formula, symmetry, case, expt., theory, remark, result
Hf1 Se4 Sn1, P-3m1, 2/2 superlattice, -, r²SCAN+D3(BJ), -, calculated band gap 0.76 eV
CoPtNi, Imm2, -, -, EAM (force field), without LO-TO splitting, top optical phonon 260 cm-1
Ga2 In1 Sb3, I-4m2, pressurized to 1 GPa, -, DFT (r2SCAN), without LO-TO splitting, top optical phonon 220 cm-1
Li2Ga2S3Se, C2, -, -, SCAN, -, hole mass (harmonic mean over directions) 0.603 m_e
Cr1 K1 O2, Cmcm, -, Cr1 K1 O2 (R-3m): volume = 11.97 Å³/atom (diffraction), hybrid DFT (HSE06), -, volume 11.9 Å³/atom
Be1 Mg2 S3, Cc, under +1.5% shear between [010] and [001], -, PBEsol0, -, calculated band gap 4.96 eV
BaCaMg2Au4Sn2, C222, -, -, DFT (r2SCAN), -, energy of formation -0.63 eV/atom
C1 Ge3 Pb2 Sn2, Pmm2, -, -, HISS, -, calculated band gap 0.00 eV